DFT results

Cs3Rb2CuBiSb [No. 160]
functional: revTPSS
remark: doubtful: it includes the strain energy of another functional's geometry
formation enthalpy: -0.3 eV/atom

K2InBiBr6 [No. 146]
functional: MACE-MPA-0 (machine-learned potential)
shear modulus (VRH average): 4.96 GPa
VRH-averaged elastic modulus E: 13.45 GPa
single-crystal elastic constant C11: 23.94 GPa
single-crystal elastic constant C12: 13.77 GPa
single-crystal elastic constant C13: 12.67 GPa
single-crystal elastic constant C33: 16.65 GPa

ZrScGa4 [No. 191]
functional: LDA
electronic density of states near the Fermi level (within about 0.2 eV): 0.297 states/eV per atom

Mn2GeIn [P4/mmm]
functional: PBEsol
Ku: 0.561 MJ/m³
atomic orbital magnetic moment (most magnetic element): 0.024 Bohr magnetons
polycrystalline Poisson's ratio ν (Hill average): 0.293
longitudinal acoustic velocity (polycrystalline average): 5.009 km/s
isotropic aggregate VS: 2.708 km/s
Debye temperature from elastic constants: 372.0 K

SrGeH6 [Fm-3m]
functional: SevenNet-0 (machine-learned potential)
shear modulus (VRH average): 6.64 GPa
VRH-averaged elastic modulus E: 17.55 GPa
single-crystal elastic constant C11: 39.13 GPa
single-crystal elastic constant C12: 4.98 GPa
single-crystal elastic constant C44: 3.09 GPa
polycrystalline Poisson's ratio ν (Hill average): 0.321

NiFe2TiO6 [No. 146]
functional: PBEsol
isotropic aggregate VS: 3.712 km/s
Debye temperature from elastic constants: 587.7 K

Cs2RuCl5Br [I4mm]
functional: AM05
net spin moment: 0.2 μ_B/atom

FePdSe4 [No. 14]
functional: WC
electronic density of states near the Fermi level (within about 0.4 eV): 0.639 states/eV per atom

HfBi2Sb [Cmc21]
functional: r²SCAN
volume: 27 Å³ per atom

LiZrIrSn [No. 216]
functional: HSE06
calculated Eg: 2.2 eV

Ba2GdSbO6 [P4/mmm], P4/mmm order with 67% unlike pairs
functional: HSE06
calculated Eg: 3.0 eV
observed: Ba2GdSbO6 (Fm-3m): band gap = 4.46 eV (UV-Vis reflectance)

Al2IrCrO8 [No. 65]
functional: PET-OMat-S (machine-learned potential)
shear modulus (VRH average): 107.7 GPa
VRH-averaged elastic modulus E: 275.2 GPa
polycrystalline Poisson's ratio ν (Hill average): 0.278
longitudinal acoustic velocity (polycrystalline average): 7.652 km/s
isotropic aggregate VS: 4.244 km/s
Debye temperature from elastic constants: 656.3 K

ScTiCu [P-62m]
functional: r²SCAN+rVV10
volume: 18 Å³ per atom

Ti5N4 [No. 87]
functional: MACE-MPA-0 (machine-learned potential)
volume: 11 Å³ per atom

TaTi3C2Ge2 [No. 25], +0.8% uniaxial strain along [001]
functional: PBEsol
reflectivity R(λ = 589 nm): 49.16 %
real part of the complex refractive index at 589 nm: 3.809
optical extinction coefficient at a wavelength of 589 nm: 2.616
real part of the complex refractive index at 193 nm: 1.565
optical extinction coefficient at a wavelength of 193 nm: 2.534

CoRu2Cu [P4/mmm]
functional: r²SCAN
electronic density of states near the Fermi level (within about 0.2 eV): 1.165 states/eV per atom
mean carrier speed at the Fermi energy: 3.346 10⁵ m/s
electron spin polarization in an energy window around EF: 13.58 %
shear modulus (VRH average): 87.28 GPa
VRH-averaged elastic modulus E: 228.9 GPa
single-crystal elastic constant C11: 291.6 GPa

antiperovskite Sr3GeO [No. 62], at 6 GPa
functional: PET-OMat-S+D3(BJ) (machine-learned potential)
volume: 23 Å³ per atom
observed: Sr3GeO (Pnma) at ambient pressure: volume = 25.73 Å³/atom (diffraction)

LiLaPd [No. 189]
functional: LAK
remark: doubtful: it includes the strain energy of another functional's geometry
formation enthalpy: -0.5 eV/atom

Ba2AuAg3Ge4 [No. 115], at 1.5 GPa
functional: PBEsol
volume: 22 Å³ per atom

InBi4Se7 [No. 164], +2% biaxial strain in the (0001) plane
functional: GFN1-xTB (tight binding)
energy relative to the unstrained structure: 3.829 meV atom⁻¹
mean biaxial stress (tension positive): 1.327 GPa

AsOF [No. 9], at 8 GPa
functional: rVV10
me*: 0.74 m₀

Ag2Cr2SnS6 [No. 5]
functional: HSE06
calculated Eg: 1.9 eV

NpNi2 [No. 166]
functional: PET-OMat-S (machine-learned potential)
remark: doubtful: it relaxed to a cell whose proportions differ from the given one's by over 8%
volume: 14 Å³ per atom
observed: NpNi2 (Fd-3m): volume = 14.90 Å³/atom (diffraction)

AuSbAs [No. 198], on the lattice of AuBiAs
functional: PBEsol
bulk modulus B0: 72 GPa